Simulation summary

r2SCAN+U+rVV10 predicts that Cu₅TaO₆ [C2/c] has a calculated band gap of 1.32 eV.

r2SCAN predicts that Rh₂As [Fm3̄m] has a calculated band gap of 0.00 eV.

r2SCAN gives CaSmHf3N5 [P63mc] a density of 10.17 g/cm³, an energy above competing phases of 68 meV/atom and a states at Fermi level of 0.20 per eV per atom.

PBEsol gives Hf₃HgB₄Bi [P3m1] a shear modulus of 67 GPa and a Young's modulus of 172 GPa.

r2SCAN gives Pd₄Pt₄BiS [I4/mmm] a formation energy of -0.11 eV per atom.

r2SCAN+rVV10 gives chalcopyrite AgAlSe₂ a volume of 24.3 Å³ per atom. Measurements on AgAlSe2 (I-42d) find a volume of 23.83 Å³/atom (diffraction).

DD-r2SCANH gives BeSiN₂ [Pmc2₁] an excess of the least direct gap over the band gap by DD-r2SCANH of 0.61 eV.

r2SCAN predicts that a (101) slab of ordered K₀.₅Na₀.₅LaVO₄ [P2₁/m] has a surface energy of 0.61 J/m².